Calculated properties

## rhombohedral Ge2Bi2Te5 [R3m], uniaxial strain ∥ [1-100]: -1%
rev-vdW-DF2 results
volume per atom: 32 A^3/atom

## hcp Sc [P63/mmc], at 1.5 GPa
GGA-PBE results
volume per atom: 24 A^3/atom
lab value: Sc (P63/mmc) at ambient pressure: volume = 24.81 Å³/atom (diffraction)

## rhombohedral Nb5C2N3 [R-3m], (10-10) in-plane biaxial strain of +0.5%
GGA-PBE results
volume per atom: 11 A^3/atom

## trigonal Ce2ZrO6 [P-3m1]
GGA-PBE results
volume per atom: 13 A^3/atom